Comparing methods with experiment: volume

K3TmSi2O7 (P63/mcm)
- calculated, r2SCAN meta-GGA: 15.11 Å³/atom
- measured: 15.24 Å³/atom (diffraction)

Sr3CaIr2O9 (P21/c)
- calculated, r2SCAN meta-GGA: 13.18 Å³/atom
- measured: 13.20 Å³/atom (300 K, diffraction)

CuAlO(AsO4) (P21/c)
- calculated, r2SCAN meta-GGA: 12.98 Å³/atom
- measured: 12.97 Å³/atom (diffraction)

high tridymite (SiO2)
- calculated, GGA-PBE: 17.33 Å³/atom
- calculated, r2SCAN meta-GGA: 16.9 Å³/atom
- calculated, GGA-PBEsol: 17.13 Å³/atom
- measured: 15.23 Å³/atom (diffraction)

K4Nb6O17 (Pna21)
- calculated, GGA-PBE: 16.1 Å³/atom
- calculated, PBE0: 15.64 Å³/atom
- calculated, GGA-PBEsol: 15.46 Å³/atom
- measured: 15.55 Å³/atom (diffraction)

ReSbOF9 (P21/c)
- calculated, r2SCAN+rVV10: 13.25 Å³/atom
- measured: 14.71 Å³/atom (diffraction)

Fe(N2H4)(PO4) (Pccn)
- calculated, r2SCAN meta-GGA: 8.81 Å³/atom
- measured: 8.72 Å³/atom (293 K, diffraction)

La5Si4 (P41212)
- calculated, r2SCAN meta-GGA: 28.35 Å³/atom
- calculated, GGA-PBEsol: 26.88 Å³/atom
- measured: 27.78 Å³/atom (diffraction)